First-principles data

Task: estimate the PBEsol result for Cu4Al3 [C2/m] ((001) plane strained biaxially by +1%).
Answer: average volume per atom 12.9 Å³/atom

Q: What does MEAM (force field) give for Mn2Ni [I4/mmm] (remark: not the ground state)?
A: The average volume per atom is 12.0 Å³/atom.

Task: estimate the LDA result for Pb5C3Ge2 [R3m].
Answer: average volume per atom 20.5 Å³/atom

Task: estimate the PBEsol result for Hf2GeSiO8 [I-4] ((110) plane strained biaxially by +1.2%).
Answer: average volume per atom 10.0 Å³/atom

Q: What does PBE+D3(BJ) give for In3GaSe3S [P3m1]?
A: The average volume per atom is 27.1 Å³/atom.

Task: estimate the PET-OMat-S (machine-learned potential) result for LaVZn2 [P4/mmm] (remark: not the ground state).
Answer: average volume per atom 19.9 Å³/atom

Q: What does MACE-MPA-0 (machine-learned potential) give for TiGe [P63/mmc]?
A: The average volume per atom is 21.7 Å³/atom.

Task: estimate the AM05 result for YLuO3 [P3m1].
Answer: average volume per atom 12.7 Å³/atom

Q: What does GFN1-xTB (tight binding) give for Si7Ge [P-43m] ((001) plane strained biaxially by +1.2%)?
A: The average volume per atom is 22.6 Å³/atom.

Task: estimate the PBE result for CrMoN2 [P3m1] (remark: doubtful).
Answer: average volume per atom 9.2 Å³/atom

Q: What does PBE give for L21 Rh2MnSn?
A: The average volume per atom is 15.5 Å³/atom.
Experimentally, it has a volume of 15.27 Å³/atom (diffraction).

Task: estimate the SevenNet-l3i5 (machine-learned potential) result for RuCoNiSi6 [P3m1].
Answer: average volume per atom 13.6 Å³/atom

Q: What does PET-MAD-S 1.6 (machine-learned potential) give for Hf3TiSi8 [C222] ((001) plane strained biaxially by +2%)?
A: The average volume per atom is 16.0 Å³/atom.

Q: What does Stillinger-Weber (force field) give for ZnCd5Te6 [P31m] ((0001) plane strained biaxially by -1%)?
A: The average volume per atom is 32.6 Å³/atom.

Task: estimate the PBE+D3(BJ) result for B2NP [Cmm2] (under 1 GPa pressure).
Answer: average volume per atom 12.2 Å³/atom

Q: What does PBEsol give for C40 TaSi2 [P6422] (-2.25% biaxial strain in the (11-20) plane)?
A: The average volume per atom is 13.8 Å³/atom.
Experimentally, unstrained TaSi2 (P6422) has a volume of 14.47 Å³/atom (diffraction).

Q: What does r2SCAN give for Ni4GeSi3 [R3] (-1.5% biaxial strain in the (11-20) plane)?
A: The average volume per atom is 11.4 Å³/atom.

Task: estimate the PET-OMat-S (machine-learned potential) result for Cd2STe [P4/mmm].
Answer: average volume per atom 25.1 Å³/atom

Q: What does PET-OMat-S (machine-learned potential) give for Ca2Ag3Ga3 [Pm] ((010) plane strained biaxially by +1.5%)?
A: The average volume per atom is 21.9 Å³/atom.

Task: estimate the PBE+D3(BJ) result for InBNP [P3m1].
Answer: average volume per atom 14.0 Å³/atom

Task: estimate the PBE result for Pb2HfRuO6 [P4/mmm] (under 3 GPa pressure).
Answer: average volume per atom 13.3 Å³/atom

Q: What does PBEsol+SOC give for rock-salt CsCl [Fm-3m] (-2% biaxial strain in the (001) plane)?
A: The average volume per atom is 39.4 Å³/atom.
When unstrained CsCl (Fm-3m) is measured, the volume is 43.24 Å³/atom (diffraction).

Q: What does LDA give for PbCdSSe [P-6m2]?
A: The average volume per atom is 30.9 Å³/atom.

Task: estimate the PBEsol result for Ge3Sb2Se3Te3 [C2/m] ((001) plane strained biaxially by +1.6%).
Answer: average volume per atom 26.8 Å³/atom